Calculated properties

GaInN2 (P-4m2) | PBE+D3(BJ) (remark: doubtful: it includes the strain energy of another functional's geometry) | mixing energy relative to GaN and InN in the F-43m structure: 44.55 meV atom⁻¹
Bi4S3Te3 (Cm), sheet, 2 layers | optB86b-vdW | calculated minimum direct band gap: 0.391 eV; vs observed: bulk Bi2Te1.5S1.5 (alloy, R-3m): band gap 0.2 eV (ARPES at 10-80 K)
Ge4SSnTe4 (Cm) | DFT-PBE | effective mass of electrons: 0.17 m_0
SbP (Aem2) | PBE+D3(BJ) (remark: doubtful) | density of states N(E) averaged over approximately EF ± 0.2 eV: 0.092 states/eV per atom
Ge2Hf3(100) surface (P4/mbm), thickness t = 3.5 Å | PET-OMAD-S (machine-learned potential) | γ_surf: 2.29 J/m2
CsIn2RbTe4 (C2), substitutional arsenic on the tellurium site (AsTe) (site 2 of 2), site fraction 1/16 | DFT-PBE (remark: doubtful: it includes the strain energy of another functional's geometry) | substitution energy: 1.67 eV
Mo4STe7 (Pm) | PBE+D3(BJ) | density of states N(E) averaged over approximately EF ± 0.4 eV: 0.361 states/eV per atom
α-SSn (Pnma), two-dimensional structure, 5-layer stack | HSE06@PBE | electron affinity: 3.33 eV; vs observed: SSn (Pnma): electron affinity 3.65 eV (single crystal, 300 K, XPS and IPES)
P3Re(001) surface (Pnma), thickness t = 7.8 Å | PET-OMAD-S (machine-learned potential) | γ_surf: 2.10 J/m2
GaAlO3 (Cm), neutral O vacancy (next to 1 Al and 3 Ga), 30-atom cell | DFT-PBEsol | average nearest-neighbor outward relaxation at the defect site: -0.056 Å | max. displacement of host atoms: 0.386 Å
WMoSe4 (P-6m2), Bi substituting for Mo, 1 in 4 | PBE+D3(BJ) | substitution energy: 5.16 eV
In7PAs6 (R3), Zn substituting for In (site 1 of 3), 1 in 14 | vdW-DF-cx (remark: doubtful: it includes the strain energy of another functional's geometry) | substitution energy: 0.53 eV
B2FeNi (Amm2), substitutional cobalt on the iron site (CoFe), doped with 25% cobalt | WC | density of states N(E) averaged over approximately EF ± 0.4 eV: 0.446 states/eV per atom | spin polarization near EF: -3.51 % | total magnetic moment per cell: 3.057 μB | maximum site-projected spin moment: 1.240 μB
MgAl3Si8 (R-3m) | DFT-PBEsol | density ρ: 2.585 g/cm^3 | average distance from each atom to its closest neighbor: 2.501 Å | a-axis lattice constant: 7.307 Å | cell length c: 13.75 Å | mean Mg–neighbor distance (8 nearest neighbors): 2.775 Å | mean Al–neighbor distance (8 nearest neighbors): 2.750 Å
LaB6 (Pm-3m), (111) surface, 9.5 Å film | PW91 | work function φ: 4.08 eV; vs observed: work function 2.8 eV (single crystal, (111) face, 300 K, field-emission retarding potential)
BrClK2(11-20) surface (R-3m), thickness t = 4.5 Å | HSE06@PBE | electron affinity: 1.38 eV
rhombohedral Sb (R-3m), (0001) surface, 11.1 Å film | DFT-PBE | work function φ: 4.40 eV; vs observed: Sb (R-3m): work function 4.63 eV (clean surface in vacuum)
Cu2Ni(110) surface (Immm), thickness t = 10.2 Å | DFT-PBE (remark: doubtful: it includes the strain energy of another functional's geometry) | γ_surf: 1.47 J/m2
HfSi4Ti (Amm2) | MACE-MPA-0 (machine-learned potential) | cell volume per atom: 15.2 Å³/atom
C2Zr3 (R3m) | DFT (LDA) (remark: doubtful: the average over energy may be far from the value at the Fermi level itself, and can even change the other way) | density of states N(E) averaged over approximately EF ± 0.4 eV: 0.457 states/eV per atom
BNi2 (I4/mcm), substitutional phosphorus on the boron site (PB), site fraction 1/8 | DFT-PBEsol | density of states N(E) averaged over approximately EF ± 0.4 eV: 0.565 states/eV per atom
Cd3SeTe2(100) surface (I-4m2), thickness t = 4.5 Å | PBE+D3(BJ) | E_vac − E_VBM: 5.35 eV
Cu2Pt(010) surface (P21/m), thickness t = 4.0 Å | MEAM (force field) | γ_surf: 1.71 J/m2
Al3AsPSb (P3m1), neutral arsenic-on-phosphorus antisite (AsP), 24-atom host supercell, chemical potentials taken from the elemental phases | TPSS (remark: doubtful: it includes the strain energy of another functional's geometry) | defect formation energy: 0.21 eV